DFT results

compound, symmetry, case, theory, remark, result, measured
CuPb₄Se₄S₄, R3m, (0001) in-plane biaxial strain of +1.2%, PBE+D3, -, average DOS within approximately ±0.4 eV of the Fermi level 0.483 states/eV per atom, -
monoclinic HfO2, P21/c, -, HSE06@PBE, -, calculated lowest direct bandgap 5.950 eV, "smallest direct gap 5.61 eV (monoclinic, powder, 300 K, diffuse reflectance)"
GaN₅O₁₄, I4̄, -, rev-vdW-DF2, -, volume per atom 12.5 Å^3/atom, "GaN5O14 (C2): volume 12.78 Å³/atom (173 K, diffraction)"
Os₄GeSi₃, R3, (112̄0) in-plane biaxial strain of -1.5%, HSE06@PBE, -, calculated Eg 0.77 eV, -
SiGe, Pmma, +1.2% strain applied along the [001] axis, Tersoff (force field), -, volume per atom 21.4 Å^3/atom, -
Li₂PbSbBi, P4mm, -, PET-OMAD-S (machine-learned potential), -, lowest optical phonon frequency at Γ (imaginary shown as negative) 28.34 cm-1, -
LiAsCr₄O₈, I4̄m2, -, PET-OMat-S (machine-learned potential), doubtful, volume per atom 11.2 Å^3/atom, -
AlBCS, P3m1, -, rVV10, -, a-axis length 2.897 Å; length of lattice vector c 6.747 Å; ρ_calc 2.772 g/cm3; average nearest-neighbor distance 1.993 Å, -
InGaAlN₃, Cm, -, PBE, -, electron effective mass 0.16 m₀, -
WMo3Se8, Pmm2, +0.75% biaxial strain in the (010) plane, optB88-vdW, doubtful, electron effective mass 0.90 m₀, -
rutile tin dioxide, P4₂/mnm, "(001) biaxial strain, ε∥ = +2%, ε⊥ = 0", PBE+D3, -, strain energy 9.703 meV/atom; average of the two in-plane principal stresses (tension taken as positive) 5.795 GPa, -
TaMoTe₄, P6̄m2, -, r2SCAN+rVV10, -, average DOS within approximately ±0.2 eV of the Fermi level 0.499 states/eV per atom, -